| compound | symmetry | case | theory | remark | result | observed |
|---|---|---|---|---|---|---|
| HfGeO4 (hafnium germanate) | I41/amd, tetragonal | - | DFT-LDA | - | calculated bandgap 4.2 eV | - |
| La2Ag2Al | Immm | - | GGA-PBEsol | - | V/N 25 Å³ per atom | - |
| Ba2Rh | Fm-3m, cubic | - | PET-OMat-S (machine-learned potential) | - | V/N 37 Å³ per atom | - |
| pyrochlore Sc2Si2O7 | Fd-3m | -2% biaxial strain in the (111) plane | DFT-LDA | - | calculated smallest valence-to-conduction band gap at the same k-point 3.809 eV | - |
| Ta2TiMo3 | P4/mmm, tetragonal | - | PET-OMat-S (machine-learned potential) | - | lowest zone-center optical phonon frequency (negative if imaginary) 57.99 cm⁻¹ | - |
| ordered Sn1.5Ge0.5CPb | R3m, rhombohedral | - | HSE | doubtful: the cell and its end members may not have kept one structure | ΔH_mix relative to Sn3Ge3Pb2 (R3m) and Sn3C3Pb2 (R3m) 139.1 meV per atom | - |
| Li2Ba2ZrSe4S | Cm, monoclinic | - | GGA-PBEsol | - | calculated bandgap 0.6 eV | - |
| In5N2P2As | Imm2, orthorhombic | - | HSE | - | calculated smallest valence-to-conduction band gap at the same k-point 0.302 eV | - |
| Mg2AlIn3Se8 | R-3m | - | HSE | - | calculated bandgap 1.9 eV | - |
| KSnBrI2 | P21/m | - | DFT-LDA | - | formation enthalpy -1.3 eV atom⁻¹ | - |
| monoclinic As2Se3 | P21/c | -2% uniaxial strain along [001] | r2SCAN+D3(BJ) | - | lowest zone-center optical phonon frequency (negative if imaginary) 17.31 cm⁻¹ | - |
| Ge3Te4 | R-3m, rhombohedral | - | rVV10 | - | V/N 29 Å³ per atom | - |
| ordered RhIn0.2Al0.8 | P4/mmm, tetragonal | - | r2SCAN+SOC | - | V/N 14 Å³ per atom | - |
| Pb2SnSSe2 | P-3m1, trigonal | +2% biaxial strain in the (10-10) plane | GGA-PBEsol | - | V/N 27 Å³ per atom | - |
| Ba4N3F | Pm-3m, cubic | - | r2SCAN-L | - | V/N 22 Å³ per atom | - |
| CsK2TlCl4 | P2/m, monoclinic | +2.4% biaxial strain in the (001) plane, other dimensions held | OFR2 | - | energy relative to the unstrained structure 3.832 meV per atom; mean in-plane stress (negative in compression) 0.910 GPa | - |
| YAlIn2N4 | P-42m, tetragonal | - | GGA-PBEsol | - | single-crystal elastic constant C13 122.4 GPa; single-crystal elastic constant C33 165.6 GPa; single-crystal elastic constant C44 71.42 GPa; polycrystalline Poisson's ratio ν (Hill average) 0.349; aggregate compressional wave velocity VP 6.000 km s⁻¹; isotropic aggregate VS 2.893 km s⁻¹ | - |
| ordered Cd0.75Mg0.25Se0.25Te0.75 | Pmm2, orthorhombic | - | PET-OMAD-S (machine-learned potential) | without LO-TO splitting | highest optical phonon frequency at Γ 252 cm⁻¹ | - |
| Sc3BiSe4Cl4 | Cm, monoclinic | - | MACE-MPA-0+D3(BJ) (machine-learned potential) | - | K0 26 GPa | - |
| ZrTi3S8 | R-3m | at 6 GPa | r²SCAN | without LO-TO splitting | highest optical phonon frequency at Γ 401 cm⁻¹ | - |
| SnGeSi4 | P3m1, trigonal | +1.6% uniaxial strain along [0001], other dimensions held | SCAN | - | density of states within about 0.4 eV of the Fermi energy 0.082 states/eV per atom | - |
| Y6Pd2Li3Ag | I4mm, tetragonal | - | GGA-PBEsol | - | formation enthalpy -0.3 eV atom⁻¹ | - |
| ScTiB4 | P6/mmm, hexagonal | 1 + 1 superlattice | HSE | - | calculated bandgap 0.0 eV | - |
| BaLaGa4 | P6/mmm, hexagonal | - | r²SCAN | - | V/N 26 Å³ per atom | - |
| Hf2Se (dihafnium selenide) | P63/mmc, hexagonal | - | revTPSS | - | calculated bandgap 0.0 eV | - |
| BaHSI | P63mc | - | DD-r2SCANH | - | calculated bandgap 6.2 eV | - |
| KCa2TaO5 | Immm, orthorhombic | - | HSE | - | K0 119 GPa | - |
| VRh | Cmmm, orthorhombic | +1.6% uniaxial strain along [001] | GAM | - | density of states within about 0.2 eV of the Fermi energy 1.052 states/eV per atom; ⟨vF⟩ 2.190 10⁵ m/s; energy relative to the unstrained structure 3.108 meV per atom; uniaxial normal stress (compression negative) 4.757 GPa | - |
| hexagonal chromium disilicide | - | +1.5% uniaxial strain along [11-20] | HSE | - | V/N 12 Å³ per atom | unstrained CrSi2 (P6422): volume 12.02 Å³/atom (diffraction) |
| Ba3Ga3Ge2SbO14 | P321, trigonal | - | DD-r2SCANH+SOC | - | calculated smallest valence-to-conduction band gap at the same k-point 6.713 eV | - |
| ordered BeMg0.5Hg0.5Se2 | I-4, tetragonal | - | mTASK | - | harmonic mean of the directional hole effective masses 0.424 m_0 | - |
| AuTlBr4 | C2/m, monoclinic | -0.75% biaxial strain in the (010) plane | CAM-B3LYP | - | calculated smallest valence-to-conduction band gap at the same k-point 4.297 eV | - |